DFT results

Sr2HfZrO6 (P4/mmm), at 10 GPa / PBEsol / calculated band gap: 3.52 eV
MgZnO2 (Pmc21) / PBE0 / calculated band gap: 4.42 eV [measured: Mg0.5Zn0.5O (alloy): band gap 4.5 eV (film)]
rutile TiO2 (P42/mnm), +1.8% shear strain between [110] and [001] / HSE06 / calculated band gap: 3.31 eV [measured: unstrained TiO2 (rutile, P42/mnm): band gap 3.1 eV (nominal reported gap)]
orthorhombic TeMoO6 (Cmmm) / HSE06@PBE / calculated band gap: 2.19 eV
rhombohedral AgBS2 (R3m) / vdW-DF / calculated band gap: 0.28 eV
Bi2Sb2SeTe5, 2D sheet / HSE06 / calculated band gap: 1.17 eV
tetragonal GaScN2 (P4/mmm) / HSE06 / calculated band gap: 0.58 eV
monoclinic In2Si2O7 (C2/m) / HSE06@PBE / calculated band gap: 4.70 eV
TiSSe, 2D sheet / PBE / calculated band gap: 0.56 eV
orthorhombic SnCu2P2Cl2 (Fmm2), on the lattice of Cu2GeP2Cl2 / PBE / calculated band gap: 0.00 eV
rhombohedral HfPbLa2O6 (R-3) / WC / calculated band gap: 2.50 eV
rhombohedral PbSb2O6 (R-3m) / HSE06@PBE / calculated band gap: 3.46 eV [measured: PbSb2O6 (P-31m): optical gap 3.54 eV (taking the edge as indirect, at an unstated temperature, by diffuse reflectance, on a powder)]
monoclinic Hf2N2O (Cc) / HSEsol / calculated band gap: 3.48 eV
monoclinic HfSiP2Cl2 (Pm), at 0.5 GPa / r2SCAN+D3(BJ) / calculated band gap: 0.22 eV
orthorhombic Ga4P3As (Amm2) / HSE06 / calculated band gap: 1.99 eV [measured: GaP0.75As0.25 (alloy, F-43m): band gap 2.12 eV (300 K, indirect, single-crystal epitaxial film, optical measurement)]
NiSb3 (Im-3) / r2SCAN / calculated band gap: 0.00 eV